First-principles data

Ba2OsBiO6 (R-3), -1.5% uniaxial strain along [1-100]
functional: HSE06
remark: not the ground state; doubtful: the cells may differ in a second way, such as a distortion that only some of them made, so their differences needn't come from the stated change
cell volume per atom: 15.2 Å³/atom

ReNb2S2Se4 (P3m1, no. 156)
functional: r²SCAN+rVV10
cell volume per atom: 20.7 Å³/atom

SrCd2As2 (R-3m)
functional: optB88-vdW
cell volume per atom: 27.6 Å³/atom

MgCaZn3Te5 (Imm2, no. 44)
functional: r2SCAN
cell volume per atom: 32.3 Å³/atom

Au3In4 (Cmmm)
functional: r2SCAN
cell volume per atom: 23.2 Å³/atom

HfCuNi (I4mm, no. 107)
functional: PET-OMat-S (machine-learned potential)
cell volume per atom: 14.6 Å³/atom

wurtzite MgSe (P63mc), +2.4% biaxial strain in the (10-10) plane
functional: PBEsol
cell volume per atom: 26.7 Å³/atom

MgSc2Pd3 (P4/mmm, no. 123)
functional: PBEsol
cell volume per atom: 16.8 Å³/atom

ordered Mg0.5Hg0.5O (R-3m, no. 166), P = 4 GPa
functional: LAK
cell volume per atom: 13.3 Å³/atom

Ta2Se3 (P21/m, no. 11), +2.4% (100) biaxial strain
functional: r2SCAN
cell volume per atom: 21.1 Å³/atom

Co2Ga3 (P-3m1, no. 164)
functional: HISS
cell volume per atom: 13.0 Å³/atom

BaCu2 (Fd-3m, no. 227)
functional: PBEsol
cell volume per atom: 19.9 Å³/atom

Ag2BiGaSe4 (I-4, no. 82)
functional: r2SCAN
cell volume per atom: 28.3 Å³/atom

Sr2La2Ag2SeS5 (Cm, no. 8)
functional: PBEsol
cell volume per atom: 24.6 Å³/atom

Y2ZrAs3 (I4/mmm, no. 139)
functional: r2SCAN
cell volume per atom: 23.0 Å³/atom

InAuI2 (C2/m, no. 12), [100] axis strained uniaxially by +1%
functional: HSE06
cell volume per atom: 42.4 Å³/atom

BiTeF (P63mc, no. 186), +2% (0001) biaxial strain
functional: AM05
cell volume per atom: 28.0 Å³/atom

Al3Pt (Pm-3m, no. 221)
functional: MACE-MPA-0 (machine-learned potential)
cell volume per atom: 14.8 Å³/atom

In2Al2SbAs3 (P-4m2, no. 115)
functional: PET-OMat-S (machine-learned potential)
cell volume per atom: 27.9 Å³/atom

Pt3Pd (I4/mmm), +1.5% biaxial strain in the (001) plane
functional: PET-OMAD-S (machine-learned potential)
cell volume per atom: 14.9 Å³/atom

BAl3P3Sb (Pmm2, no. 25)
functional: SG4
cell volume per atom: 19.6 Å³/atom

SrCaAg2Ga2 (P-3m1, no. 164)
functional: r²SCAN+SOC
cell volume per atom: 23.9 Å³/atom

AuAlSeS (Pma2, no. 28)
functional: rVV10
cell volume per atom: 24.5 Å³/atom

Au5Ge (P-1)
functional: LDA
cell volume per atom: 16.8 Å³/atom

ordered Mg0.5Zn0.5Zr2 (P4/mmm, no. 123)
functional: r2SCAN
cell volume per atom: 21.9 Å³/atom

WC-type WN
functional: SOGGA
cell volume per atom: 10.0 Å³/atom
experiment: volume = 10.23 Å³/atom (diffraction)

BeO (P63/m, no. 176), P = 4.5 GPa
functional: PBEsol
cell volume per atom: 8.0 Å³/atom
experiment: BeO (P63mc) at ambient pressure: volume = 6.90 Å³/atom (diffraction)

CuAl2Se3I (Cm, no. 8)
functional: SevenNet-0 (machine-learned potential)
cell volume per atom: 25.9 Å³/atom

Al5P3O3 (Pmm2, no. 25)
functional: HSE06
cell volume per atom: 17.8 Å³/atom

ordered In0.8Al0.2Bi (I-4, no. 82)
functional: SevenNet-0 (machine-learned potential)
cell volume per atom: 39.1 Å³/atom

Rh6ZnAgGa4 (I4/mmm, no. 139)
functional: r2SCAN
cell volume per atom: 13.8 Å³/atom

Ti5MoC3N3 (P3m1, no. 156)
functional: SG4
cell volume per atom: 9.6 Å³/atom